Q: What does DFT-r2SCAN give for ReC2 in P63/mmc (remark: without LO-TO splitting)?
A: The highest-frequency Γ mode without LO–TO splitting is 612 cm^-1.

Task: estimate the DFT-HSE06 result for Na2Te in Fm-3m, cubic (external pressure of 2 GPa).
Answer: calculated minimum direct band gap 3.132 eV

Q: What does DFT-PBEsol give for In2PAs in P-4m2 (on the lattice of In2PSb)?
A: The average nearest-neighbor distance is 2.667 Å and the mean As-site bond distance (CN = 4) is 2.711 Å.

Task: estimate the DFT-PBEsol result for hexagonal TiB2 (+2.4% strain along the [1-100] axis, no transverse cell relaxation).
Answer: ρ(300 K) 7.0 uOhm cm
Experiment gives unstrained TiB2 (P6/mmm) a resistivity of 6.6 μΩ cm (single crystal, 298 K, four-point ac impedance).

Task: estimate the DFT-r2SCAN result for B1 AgBr.
Answer: volume 24.2 Å3/atom
In experiments on it, the volume is 24.07 Å³/atom (diffraction).

Task: estimate the DFT-PBEsol result for InScN2 in P3m1, trigonal (remark: without LO-TO splitting).
Answer: highest-frequency Γ mode without LO–TO splitting 562 cm^-1

Q: What does Vashishta (force field) give for wurtzite SiC (under uniaxial strain of -2.4% in the [0001] direction)?
A: The total energy per atom referenced to zero strain is 5.274 meV atom⁻¹ and the tension-positive uniaxial stress is -6.705 GPa.

Q: What does PET-OMat-S (machine-learned potential) give for TiWAlC in P63mc (remark: without LO-TO splitting)?
A: The highest-frequency Γ mode without LO–TO splitting is 670 cm^-1.

Task: estimate the DFT-r2SCAN result for TaNbC2 in P4/mmm.
Answer: volume 11.2 Å3/atom

Task: estimate the optB88-vdW result for ZnAl2O4 spinel in Fd-3m (at 12 GPa).
Answer: calculated bandgap energy 4.69 eV

Task: estimate the DFT-PBEsol result for fluorite-type ScH2 in Fm-3m, cubic.
Answer: total EPC strength λ 0.248 and conduction-electron mean free path at 300 K 11.52 nm

Task: estimate the DFT-PBEsol result for L12 Au3Cu (remark: doubtful).
Answer: DOS within ~0.2 eV of EF 0.320 states/eV per atom

Task: estimate the DFT-PBEsol result for rhombohedral Sb in R-3m (-2% biaxial strain in the (0001) plane).
Answer: (0001) out-of-plane strain 2.442 %

Q: What does PBE+D3(BJ) give for GaBNAs in P-6m2, hexagonal?
A: The volume is 15.7 Å3/atom.

Q: What does DFT-PBEsol give for NaCl-type ScS?
A: The DOS within ~0.2 eV of EF is 0.504 states/eV per atom, the average vF is 7.555 10⁵ m/s, the ħω_p (directional average) is 6.806 eV and the ρ0λ averaged over transport directions is 8.445 10⁻¹⁶ Ω m².

Q: What does DFT-PBEsol give for KCu2Se2 in I4/mmm?
A: The bulk modulus K is 38 GPa.

Task: estimate the DFT-r2SCAN result for LuCsS2 in R-3m, rhombohedral.
Answer: calculated bandgap energy 2.43 eV

Q: What does DFT-PBEsol give for zinc-blende BP in F-43m (at 8 GPa)?
A: The me* is 0.31 m₀.
In the lab, BP (zincblende, F-43m) at ambient pressure shows an electron mass of 0.67 m_e (300 K).

Q: What does DFT-PBE give for OsTi in Pm-3m, cubic (same cell size and shape as HfOs)?
A: The calculated bandgap energy is 0.00 eV.
In experiments on unstrained OsTi (B2, Pm-3m), the band gap is 0 eV (a metal, no gap).

Q: What does DFT-PBEsol give for Al2GaN3 in I-4m2, tetragonal?
A: The volume is 10.8 Å3/atom.

Task: estimate the DFT (LDA) result for B20 AlPt in P213, cubic.
Answer: DOS within ~0.2 eV of EF 0.214 states/eV per atom

Q: What does DFT-PBEsol give for rutile SnO2 in P42/mnm?
A: The cell length a is 4.771 Å, the c-axis length is 3.213 Å, the calculated density is 6.844 g/cm^3, the average nearest-neighbor distance is 2.066 Å, the shortest Sn–neighbor distance in the first coordination shell is 2.066 Å and the longest Sn–neighbour distance in the first coordination sphere is 2.071 Å.
Measurements on it find a = 4.74, c = 3.19 Å (rutile) and a density of 6.95 g/cm³ (298 K).

Q: What does PET-OMAD-S (machine-learned potential) give for scheelite-type WSrO4?
A: The volume is 14.4 Å3/atom.

Q: What does MACE-MPA-0 (machine-learned potential) give for NbC in P-6m2?
A: The volume is 11.8 Å3/atom.
In experiments on NbC (Fm-3m), the volume is 11.16 Å³/atom (diffraction).

Task: estimate the DFT (LDA) result for AlSc3N4 in I4/mmm, tetragonal.
Answer: calculated bandgap energy 0.23 eV

Q: What does DFT-PBEsol give for CuLi2Sb in F-43m, cubic?
A: The me* is 0.47 m₀.

Q: What does DFT-PBEsol give for L12 ZnPt3 in Pm-3m, cubic?
A: The cell length a is 3.875 Å, the calculated density is 18.56 g/cm^3 and the average nearest-neighbor distance is 2.740 Å.
In experiments on it, a = 3.89 Å (L1_2, stable below about 800 C).

Task: estimate the rev-vdW-DF2 result for NaCl-type LaTe.
Answer: DOS within ~0.4 eV of EF 0.557 states/eV per atom

Q: What does HSE06@PBE give for MgO?
A: The calculated minimum direct band gap is 6.517 eV.
Experiment gives it a band gap of 7.8 eV (direct).

Q: What does DFT-PBEsol give for Al2Ta in I4/mmm, tetragonal?
A: The calculated density is 7.947 g/cm^3, the average nearest-neighbor distance is 2.789 Å, the cell length a is 2.789 Å, the c-axis length is 12.62 Å and the mean Al-site bond distance (CN = 8) is 2.828 Å.

Q: What does PET-OMAD-S (machine-learned potential) give for In3PAsSb in Imm2, orthorhombic?
A: The lowest ω_opt(Γ) (< 0 if imaginary) is 42.04 cm^-1.

Q: What does DFT-PBEsol give for AuCs in Pm-3m, cubic (under uniaxial strain of -2.4% in the [001] direction)?
A: The lowest ω_opt(Γ) (< 0 if imaginary) is 60.17 cm^-1.